Q: What does DFT-PBEsol give for CoNi3B2 (space group Fmm2) (+2% uniaxial strain along [001])?
A: The volume is 8.5 Å³/atom.

When AlP (F-43m) is measured, the band gap is 2.45 eV (300 K, indirect).
Q: What does DFT-PBEsol give for cubic AlP?
A: The computed band gap is 1.51 eV.

Task: estimate the TPSS result for Al₂Ir (space group P4/mmm) (remark: doubtful: it includes the strain energy of another functional's geometry).
Answer: formation energy -0.59 eV/atom

Task: estimate the vdW-DF-cx result for ordered Si₂.₅Ge₀.₅N₄ (space group Pm).
Answer: computed smallest direct gap 4.111 eV

Q: What does DFT-PBE give for beta-PbO₂ ([001] axis strained uniaxially by -3%) (remark: doubtful)?
A: The lowest optical phonon at the zone centre (negative if imaginary) is -27.29 cm⁻¹.

Q: What does PET-MAD-S 1.6 (machine-learned potential) give for TiSi2O6 (space group C2)?
A: The volume is 14.4 Å³/atom.

Task: estimate the DFT-r2SCAN result for BeZn2S2Se (space group P3m1).
Answer: density 4.147 g/cm³, mean distance to the nearest neighbour 2.242 Å, lattice constant a 3.758 Å, lattice constant c 9.258 Å and mean distance from the Zn site to its 4 nearest neighbours 2.357 Å

Task: estimate the optB88-vdW result for TaWS₄ (space group P6̄m2) ([112̄0] axis strained uniaxially by -0.8%).
Answer: density of states within about 0.2 eV of the Fermi level 0.395 states/eV per atom, energy relative to the unstrained cell 0.832 meV/atom and uniaxial stress, positive in tension -1.699 GPa

Task: estimate the DFT-PBEsol result for NiCu₃ (space group Cmmm).
Answer: density of states within about 0.2 eV of the Fermi level 0.500 states/eV per atom and mean Fermi velocity 4.965 10⁵ m/s

Q: What does DFT-PBEsol give for TiSiO4 (space group P2) (remark: doubtful)?
A: The hole mass (harmonic mean over directions) is 2.022 m_e.

Q: What does DFT-r2SCAN give for Y₂ScAlN₄ (space group P2/m)?
A: The lattice constant a is 5.656 Å, the lattice constant b is 3.259 Å, the lattice constant c is 5.690 Å, the density is 5.159 g/cm³, the mean distance to the nearest neighbour is 2.261 Å and the β of the conventional cell is 110.2 °.

Q: What does WC give for Zr2WVN4 (space group Cm) (remark: doubtful: it includes the strain energy of another functional's geometry)?
A: The formation energy is -1.13 eV/atom.

Task: estimate the DFT-r2SCAN result for K4ZnP2 (space group C2221) (+1.5% biaxial strain in the (001) plane).
Answer: longest distance from Zn to its first shell of neighbours 2.191 Å and strain normal to the (001) plane -0.957 %

Q: What does PBE+D3(BJ) give for Hf3ZrS6Se2 (space group Cm) (-2.4% biaxial strain in the (100) plane)?
A: The energy relative to the unstrained cell is 14.40 meV/atom and the mean in-plane stress, positive in tension is -4.261 GPa.

Q: What does LAK give for Ag2Ni3Sn2 (space group Cm)?
A: The density of states within about 0.2 eV of the Fermi level is 0.570 states/eV per atom.

Experiment gives CdO (Fm-3m) a volume of 12.94 Å³/atom (diffraction).
Task: estimate the MS2 result for wurtzite CdO (space group P6₃mc).
Answer: volume 16.2 Å³/atom